DFT results

Crystal; Space group; Case; Method; Theoretical band gap [eV]; expt.
Ba3WO6; R-3; -; PBE0@PBE; 5.4; -
ZnV2O6; C2; -; LDA; 2.5; optical gap = 2.09 eV (from a Tauc plot for an indirect gap, at an unstated temperature, by diffuse reflectance, on a powder)
SnSiO4; Cmmm; +0.5% biaxial strain in the (010) plane; GW (G₀W₀@PBE); 4.0; -
MnNiP2S6; C2; -; HSE06; 2.3; -
rock-salt NaBr; Fm-3m; -; HSE03; 5.2; band gap = 7.1 eV
WMoO4; P-6m2; -; LDA (VWN); 0.4; -
SrSiSb; R3; at a pressure of 1.5 GPa; PBEsol; 0.0; -
NaBiO2; P4mm; -; vdW-DF-cx; 1.0; -
Ba3Hf2ZrO9; P-3m1; -; PW91; 3.3; -
Pb5S3Te2; R-3m; -; PBEsol; 0.3; -
cubic perovskite RbMgF3; Pm-3m; -; LDA; 6.6; -
Cs2NiO2; I4/mmm; -; HSEsol; 3.9; -
β-GaAlO3; -; (001) biaxial strain, ε = -1%; GLLB-SC; 6.2; GaAlO3 (alloy, R-3c): band gap = 6.45 eV (film, XPS energy-loss onset)
W2Se3S; -; ultrathin sheet, uniaxial strain εxx = +3%, x ∥ shortest lattice vector; HSE06@PBE; 1.9; -
Ba2CuWO6; P4/mmm; P4/mmm atomic arrangement with 67% mixed pairs; PBEsol; 0.0; -
ZnPbSSe; P3m1; at a pressure of 1.5 GPa; HSE06@PBE; 1.4; -
Pb2SbBr; P3m1; (0001) biaxial strain, ε = +0.75%; PBE0@PBE; 1.1; -
MoSTe; -; ultrathin sheet; r2SCAN; 1.0; -
SnSi2O6; C2; -; LDA; 3.2; -
BiSbTe3; Pmc21; (001) biaxial strain, ε = +0.8%; HSE06@PBE; 0.7; -
TiPdSi2; Pmmm; -; PBE; 0.0; -
Co2Si; Pnma; no spin; WC; 0.0; Co2Si (Pnma): band gap = 0 eV (metallic, no gap)
LaBiAl2O6; R32; -; HSE06; 3.7; -
Al2AsSb; C222; [100] axis strained uniaxially by -3%; HSE06@PBE; 1.6; -